Calculated properties

compound; symmetry; case; functional; remark; work function [eV]; expt.
NiAs-type PtSb; P63/mmc; (11-20) surface, 6.3 Å film; DFT-PBE; -; 4.73; -
ε-FeSi-type NiSi(001) surface; -; 6.8 Å film; DFT-PBEsol; -; 4.68; NiSi (Pnma): work function 4.82 eV
Ni2Cu3(001) surface; C2/m; 5.3 Å film; PW91; -; 4.44; -
alpha′-Ag3In; Pm-3m; (111) surface, 12.2 Å film; PW91; -; 4.39; -
NbWS2Se2; Cm; two-dimensional crystal, 1 layer; rev-vdW-DF2; doubtful; 5.99; -
NiAl3(010) surface; P21/m; 4.3 Å film; DFT-r2SCAN; -; 4.49; -
VCoSi(010) surface; Pnma; 5.3 Å film; DFT-r2SCAN; -; 4.74; -
fcc Li(110) surface; -; 7.6 Å film; DFT (LDA); -; 3.09; Li (phase not stated): work function 2.9 eV (polycrystal, not well substantiated, field emission)
face-centered cubic Au(111) surface; -; 7.2 Å film; DFT (LDA); -; 5.64; work function 5.5 eV ((111) face, two-photon photoemission)
Li3Ag(0001) surface; P63/mmc; 9.3 Å film; DFT-PBEsol; -; 3.46; -
Ag2CuAl(010) surface; Cm; 5.9 Å film; DFT-PBEsol; -; 4.36; -
Co2AsI; P-6m2; (11-20) surface, 7.2 Å film; DFT-PBE; -; 4.42; -
eta2-AlCu(100) surface; C2/m; 15.9 Å film; revPBE; -; 3.91; -
Ti2CN(10-10) surface; R-3m; 3.5 Å film; DFT-PBEsol; -; 3.29; -
LaTe3; Cmcm; two-dimensional crystal, 2 layers; DFT (LDA); -; 5.36; LaTe3 (Cmcm): work function 4.7 eV (film, 20 nm, (010) face, Kelvin probe force microscopy immediately after exfoliation)
CsCl-type AgY(110) surface; -; 10.1 Å film; DFT-r2SCAN; -; 3.34; -
NiAs-type CrSb(10-10) surface; -; 13.9 Å film; DFT (LDA); -; 4.93; -
CeRuPO(100) surface; P4/nmm; 4.0 Å film; DFT-PBEsol; -; 4.27; -
Fe(001) surface; Fm-3m; 18.7 Å film; r²SCAN+rVV10; doubtful; 5.06; Fe (Im-3m): work function 4.4 eV ((001) face, approximate value)
NbAsP; C2/m; (100) surface, 8.0 Å film; DFT-PBEsol; -; 4.78; -
Fe2Co4Ni; -; (100)-oriented slab, about 10 Å thick (on the ordered crystal's own axes), with Ir for the outermost Co; DFT-PBEsol; -; 5.34; -
PtCuAl3(11-20) surface; P3m1; 6.4 Å film; DFT-PBE; -; 4.58; -
SnGeBi4Se8; Cm; sheet, 2 layers; revTPSS; doubtful; 5.62; -
ScSe; -; (110)-oriented slab, about 12 Å thick, with P for the outermost Se; DFT-PBE; -; 3.72; -